Calculated properties

Q: What does r²SCAN give for Sr2Cu (I4/mcm)?
A: The calculated band-gap energy is 0.0 eV.

Task: estimate the mBEEF result for TaPtAl (F-43m) (-3.6% uniaxial strain along [110]) (remark: doubtful: the gap is so narrow that the bands may be crossed or inverted).
Answer: calculated band-gap energy 0.0 eV

Task: estimate the HSE12+SOC result for Ir2PdGa3 (P4/mmm).
Answer: calculated band-gap energy 0.0 eV

Q: What does PBEsol+DMFT give for VWC2 (No. 166)?
A: The calculated band-gap energy is 0.0 eV.

Task: estimate the LAK result for Zn2MgSSe2 (No. 156).
Answer: calculated band-gap energy 0.6 eV

Q: What does LDA give for SrNb2Cu2 (I4/mmm) (on the lattice of SrNb2Ir2)?
A: The calculated band-gap energy is 0.0 eV.

Task: estimate the HSE result for chalcopyrite ZnSnN2 (I-42d) (+0.5% biaxial strain in the (001) plane).
Answer: calculated band-gap energy 1.2 eV

Task: estimate the r²SCAN result for Ca2Pt2CoNiP4 (C222).
Answer: calculated band-gap energy 0.0 eV

Task: estimate the PBEsol+DMFT result for WV2 (No. 69).
Answer: calculated band-gap energy 0.0 eV

Task: estimate the N12-SX result for Cs2Li3I5 (C2/m) (at 4 GPa).
Answer: calculated band-gap energy 4.6 eV

Task: estimate the WC result for BaSF (No. 12).
Answer: calculated band-gap energy 2.4 eV
When it is measured, the band gap is 2.7 eV (optical reflectance).

Task: estimate the evGW@r2SCAN result for copper(I) tetracyanoborate (No. 215) (-0.8% biaxial strain in the (001) plane).
Answer: calculated band-gap energy 6.3 eV

Q: What does GGA-PBEsol give for RhCo2Y2Si (No. 12)?
A: The calculated band-gap energy is 0.0 eV.

Task: estimate the GGA-PBEsol result for Bi4Ga4CdTe (No. 160) (-1.5% biaxial strain in the (11-20) plane).
Answer: calculated band-gap energy 0.0 eV

Q: What does r²SCAN give for ZnYPO (No. 166) (+2.25% shear strain between [1-100] and [11-20])?
A: The calculated band-gap energy is 1.4 eV.

Task: estimate the WC result for MgNaAs (No. 216) (on the lattice of NaMgSb).
Answer: calculated band-gap energy 0.2 eV

Q: What does r²SCAN give for Au8CrZr (No. 83) (on the lattice of ZrTiAu8)?
A: The calculated band-gap energy is 0.0 eV.

Task: estimate the LAK result for Pb3GeSi6 (R3m).
Answer: calculated band-gap energy 0.0 eV

Task: estimate the vdW-DF-C09 result for Zn2MgO3 (No. 156) (at 5 GPa).
Answer: calculated band-gap energy 1.4 eV
Measurements on Zn2MgO3 (alloy, P63mc) find a band gap of 3.99 eV (film, optical transmission).

Q: What does DD-r2SCANH give for MgCsRbBr2Cl2 (No. 107)?
A: The calculated band-gap energy is 7.5 eV.

Task: estimate the LDA result for ordered Pb2Si0.5Ge2.5 (No. 8) (on the lattice of Sn4SiGe5).
Answer: calculated band-gap energy 0.0 eV

Q: What does DD-RSH-CAM give for SrPdF6 (Fm-3m)?
A: The calculated band-gap energy is 9.2 eV.

Task: estimate the DD-RSH-CAM result for InCuGeS4 (No. 82) (+3% biaxial strain in the (100) plane).
Answer: calculated band-gap energy 2.7 eV

Task: estimate the ωB97X result for YFrSe2 (No. 166) (+0.8% uniaxial strain along [11-20]).
Answer: calculated band-gap energy 7.0 eV

Task: estimate the HSE result for Rb2ZnO2 (Ibam) (on the lattice of K2ZnO2).
Answer: calculated band-gap energy 4.2 eV

Q: What does HISS give for potassium peroxodicarbonate (No. 167)?
A: The calculated band-gap energy is 0.0 eV.

Task: estimate the revTPSS result for InPS3Se (P1) (-1.5% uniaxial strain along [001]).
Answer: calculated band-gap energy 2.3 eV

Task: estimate the r²SCAN result for Na2CaPbBr6 (R3).
Answer: calculated band-gap energy 4.4 eV

Q: What does HISS give for Sn6SiO8 (No. 216) (at 10 GPa)?
A: The calculated band-gap energy is 1.4 eV.

Q: What does vdW-DF-cx+SOC give for GaAl2B6 (No. 166)?
A: The calculated band-gap energy is 0.0 eV.

Q: What does GW (G₀W₀@HSE06) give for GaAlS2Se (Cm)?
A: The calculated band-gap energy is 3.6 eV.

Task: estimate the PBEsol+D3 result for Al2GaN3 (No. 186) (-0.5% biaxial strain in the (0001) plane).
Answer: calculated band-gap energy 3.3 eV
In experiments on Al2GaN3 (alloy, P63mc), the band gap is 4.87 eV (film, optical transmittance and reflectance).